Computed values

At the SevenNet-l3i5 (machine-learned potential) level, K2PdBr4 in P4/mmm (+3% uniaxial strain along [001]) shows an average volume per atom of 36.9 Å³ per atom. When unstrained K2PdBr4 (P4/mmm) is measured, the volume is 33.79 Å³/atom (diffraction).
At the PW91 level, LaRu2P2 in I4/mmm shows an average volume per atom of 17.9 Å³ per atom.
According to rigid-ion Morse (force field), beta-cristobalite SiO₂ in I-42d (at a pressure of 4 GPa) has an average volume per atom of 13.4 Å³ per atom. In the lab, SiO2 (P3221) at ambient pressure shows a volume of 12.58 Å³/atom (298 K, diffraction).
At the optB86b-vdW level, TaW₃ in Pm-3m shows an average volume per atom of 16.8 Å³ per atom.
At the PET-OMAD-S (machine-learned potential) level, ordered GaP₀.₅Sb₀.₅ in P3m1 shows an average volume per atom of 24.1 Å³ per atom.
According to r²SCAN+SOC, VP in P6₃/mmc has an average volume per atom of 13.7 Å³ per atom.
According to PET-OMAD-S (machine-learned potential), ordered In₀.₂₅Ga₀.₇₅As in P-4m2 has an average volume per atom of 24.0 Å³ per atom.
According to DFT (PBEsol), Ta in Im-3m (-1% biaxial strain in the (001) plane) has an average volume per atom of 17.5 Å³ per atom. In the lab, unstrained Ta (Im-3m) shows a volume of 18.01 Å³/atom (diffraction).
At the PET-OMat-S (machine-learned potential) level, ReGa2 in P63/mmc shows an average volume per atom of 16.5 Å³ per atom.
According to r²SCAN+SOC, half-Heusler TiPtGe in F-43m (at a pressure of 6 GPa) has an average volume per atom of 17.0 Å³ per atom.
At the DFT-LDA level, V in Im-3m (at 4 GPa) shows an average volume per atom of 12.4 Å³ per atom. In the lab, V (Im-3m) at ambient pressure shows a volume of 13.88 Å³/atom (diffraction).
According to DFT-LDA, CaSiF6 in Fm-3m has an average volume per atom of 14.5 Å³ per atom.
According to PET-OMAD-S (machine-learned potential), YTi₃N₄ in Pm-3m has an average volume per atom of 10.6 Å³ per atom.
At the LAK level, Sc3BTl in Pm-3m shows an average volume per atom of 21.2 Å³ per atom. In the lab, it shows a volume of 18.47 Å³/atom (diffraction).
At the DFT (PBEsol) level, Ga2AlAs3 in I-4m2 (+0.75% uniaxial strain along [100]) shows an average volume per atom of 23.1 Å³ per atom.
According to DFT (PBEsol), Ti4C3N in Pm-3m has an average volume per atom of 9.7 Å³ per atom.
According to rSCAN, LaZn in Pm-3m has an average volume per atom of 26.4 Å³ per atom. When it is measured, the volume is 26.37 Å³/atom (diffraction).
At the DFT (PBEsol) level, CuAl₆ in R-3 shows an average volume per atom of 15.4 Å³ per atom.
According to r2SCAN meta-GGA, B2 W₀.₅Mo₀.₅ has an average volume per atom of 15.8 Å³ per atom.
At the DFT (PBEsol) level, rocksalt ScN in Fm-3m shows an average volume per atom of 11.2 Å³ per atom. As measured, it has a volume of 10.94 Å³/atom (diffraction).
According to WC, wurtzite ZnO in P63mc has an average volume per atom of 11.9 Å³ per atom. In experiments on it, the volume is 11.90 Å³/atom (293 K, diffraction).
According to DFT (PBE), rocksalt HfN in Fm-3m has an average volume per atom of 11.7 Å³ per atom. As measured, HfN (Fm-3m) has a volume of 11.53 Å³/atom (diffraction).
At the rev-vdW-DF2 level, Si₂CSn in Fmm2 (uniaxial strain ε = +1% along [001]) shows an average volume per atom of 19.3 Å³ per atom.
According to r2SCAN meta-GGA, B2 HfRu in Pm-3m has an average volume per atom of 16.9 Å³ per atom. In the lab, it shows a volume of 16.77 Å³/atom (diffraction).
According to SCAN, BaTe₃ in P-42₁m has an average volume per atom of 35.7 Å³ per atom.
According to DFT (PBEsol), ordered Ge₀.₁₂₅Si₀.₈₇₅ in P3m1 has an average volume per atom of 20.3 Å³ per atom.
According to DFT-LDA, Hf₂ZrCN₂ in P-3m1 has an average volume per atom of 11.6 Å³ per atom.
At the PET-OMAD-S (machine-learned potential) level, beta-LiAl in Fd-3m shows an average volume per atom of 15.8 Å³ per atom.
According to DFT-LDA, ordered Hf₀.₅Zr₀.₅N in P4/mmm has an average volume per atom of 11.4 Å³ per atom.
According to DFT-LDA, W in Im-3m has an average volume per atom of 15.5 Å³ per atom. In the lab, it shows a volume of 15.85 Å³/atom (298 K, diffraction).
According to DFT (PBEsol), BeZnSeTe in P3m1 (-0.75% (0001) biaxial strain) has an average volume per atom of 22.0 Å³ per atom.
According to PET-OMAD-S (machine-learned potential), purple plague (AuAl₂) in Fm-3m has an average volume per atom of 18.0 Å³ per atom. Experimentally, it has a volume of 18.00 Å³/atom (diffraction).